formula, space group, system, functional, remark, result, expt.
MnRu2Bi, Fm-3m, -, SevenNet-0 (machine-learned potential), -, lowest optical phonon at the zone centre (negative if imaginary) 104.5 cm⁻¹, -
YScCdAg, F-43m, -, RPA@r2SCAN, -, formation energy -0.29 eV per atom, -
Sc6InN7, R-3, -, GGA-PBEsol, -, long-wavelength refractive index (mean over directions) 3.212, -
AlPO4, P2_1, -, MACE-MPA-0 (machine-learned potential), -, lowest optical phonon at the zone centre (negative if imaginary) 43.65 cm⁻¹, -
Ba2MgTe2Cl2, I4/mmm, -, PET-OMAD-S (machine-learned potential), -, formation energy -1.69 eV per atom, -
MgPt2In, I4/mmm, -, SCAN+rVV10, -, density of states within about 0.2 eV of the Fermi level 0.196 states/eV per atom; mean Fermi velocity 11.97 10⁵ m/s, -
3R-WS2, R3m, +4.5% isotropic strain within the (0001) plane, GFN1-xTB (tight binding), doubtful: it relaxed to a cell whose proportions differ from the given one's by over 8%, volume 18.2 Å³ per atom, unstrained WS2 (R3m): volume = 17.74 Å³/atom (diffraction)
ScNi4Cu, F-43m, at p = 4 GPa, r²SCAN, -, volume 12.0 Å³ per atom, -
GdCoGe3, Fmm2, -, r²SCAN, -, volume 17.6 Å³ per atom, -
LiAgSc2S4, I-4, -, AM05, -, formation energy -1.28 eV per atom, -
Mn5Si, Cmmm, at p = 6 GPa, GGA-PBEsol, without LO-TO splitting, highest zone-center phonon frequency 407 cm⁻¹, -
LuHf2NbO8, I-4, -, MVS, -, calculated smallest direct gap 4.128 eV, -
KMg4Bi3, R-3m, -, r²SCAN, -, lowest optical phonon at the zone centre (negative if imaginary) 37.72 cm⁻¹, -
LaRh2Si2N, I4/mmm, +3% isotropic strain within the (100) plane, OFR2, -, "density of states within about 0.2 eV of the Fermi level 0.417 states/eV per atom; energy relative to the unstrained cell 23.26 meV/atom; mean in-plane stress, positive in tension 7.706 GPa", -
YLuO3, Pnma, +3% isotropic strain within the (001) plane, r²SCAN, -, static dielectric constant 43.1, -
CaLaAgCu, F-43m, -, HSE06, doubtful: it includes the strain energy of another functional's geometry, formation energy -0.20 eV per atom, -
MoCuNi2, I4/mmm, -, HISS, -, density of states within about 0.2 eV of the Fermi level 0.562 states/eV per atom; mean Fermi velocity 3.527 10⁵ m/s, -
AuAlS2, Pccm, -, GW (G0W0 from HSE06), -, calculated smallest direct gap 2.777 eV, -
CaMgS2, P4/mmm, +3.6% biaxial strain in the (001) plane, HSE06, -, strain normal to the (001) plane -1.506 %, -
WTiC2, P-6, -, MS-PBEl, -, volume 11.3 Å³ per atom, -
calcium titanate-type MgAl2O4, -, -, r²SCAN, -, lowest optical phonon at the zone centre (negative if imaginary) 117.7 cm⁻¹; mean electronic relative permittivity 3.088; long-wavelength refractive index (mean over directions) 1.757, "MgAl2O4 (Fd-3m): electronic permittivity = 2.77 (300 K, infrared reflectance); MgAl2O4 (spinel, Fd-3m): refractive index = 1.71 (at 589 nm, natural gem)"
Sr2Ir, Fm-3m, -, r²SCAN, -, density of states within about 0.4 eV of the Fermi level 0.672 states/eV per atom, -
Li5GaO4, P2/m, -, SevenNet-l3i5 (machine-learned potential), -, bulk modulus 97 GPa, -
TaPd6Sb, P4/mmm, -, GGA-PBEsol, -, resistivity at 300 K 34.9 μΩ cm, -
Sc3AlGeO8, Cm, -, GGA-PBEsol, -, mean electron effective mass 0.71 electron masses, -
CdSn4Se5, I4/m, -, HSE06, -, calculated band gap 0.24 eV, -
MgO, F-43m, -, r²SCAN, without LO-TO splitting, highest zone-center phonon frequency 509 cm⁻¹, "MgO (rocksalt, Fm-3m): highest zone-centre phonon = 396.5 cm⁻¹ (single crystal, 295 K, infrared reflectance)"
SrMgCu2Ga2, P-3m1, constrained to the SrMgAu2Ga2 lattice, GGA-PBEsol, -, resistivity from phonons at 300 K (in the basal plane) 12.18 μΩ cm; resistivity from phonons at 300 K (along c) 97.14 μΩ cm; electron-phonon coupling constant λ 0.394; electrons' mean free path at 300 K 8.886 nm, -
ZnCd3SSe2Te, Cm, uniaxial [010] strain of +1%, GGA-PBEsol, without LO-TO splitting, highest zone-center phonon frequency 266 cm⁻¹, -
B5P3AsSb, R3m, strained +5.4% in shear between [1-100] and [0001], GFN1-xTB (tight binding), -, energy relative to the unstrained cell 11.79 meV/atom; shear stress 5.262 GPa, -
NbMoRu, P4/nmm, -, GGA-PBEsol, without LO-TO splitting, highest zone-center phonon frequency 284 cm⁻¹, -
SrZnOTe, P63mc, +1.5% biaxial strain in the (10-10) plane, r2SCANh, -, calculated smallest direct gap 2.822 eV, -